Ag (Fm-3m), at 2 GPa
functional: TPSS
volume: 17 Å³/atom
measured: Ag (Fm-3m) at ambient pressure: volume = 17.06 Å³/atom (diffraction)

Ni4Co2FeMn (C2/m, No. 12), [001] axis strained uniaxially by -1.2%
functional: GGA-PBEsol
net moment: 1.3 μB/atom

TiZrHfO6 (P3m1, No. 156)
functional: GGA-PBEsol
calculated smallest direct gap: 1.955 eV

Pt8GeSi7 (Cm, No. 8), +1% biaxial strain in (010), no Poisson relaxation
functional: GGA-PBE
calculated band gap: 0.0 eV

FePd (iron palladium) (P63/mmc, No. 194)
functional: GGA-PBEsol
lattice constant a: 2.673 Å
lattice constant c: 8.560 Å
density: 10.17 g/cm³
mean distance to the nearest neighbour: 2.638 Å
shortest distance from Fe to its first shell of neighbours: 2.638 Å
longest distance from Fe to its first shell of neighbours: 2.673 Å

Ti2SnPb3O9 (Cm, No. 8)
functional: r2SCAN+SOC
hole mass (harmonic mean over directions): 0.664 m_e

CuSe (copper(II) selenide), nanosheet
functional: HSEsol
calculated band gap: 0.0 eV

Fe2S3 (R-3c), -0.8% biaxial strain in the (0001) plane
functional: CHGNet 0.3.0 (machine-learned potential)
remark: doubtful: it relaxed to a cell whose proportions differ from the given one's by over 8%
volume: 14 Å³/atom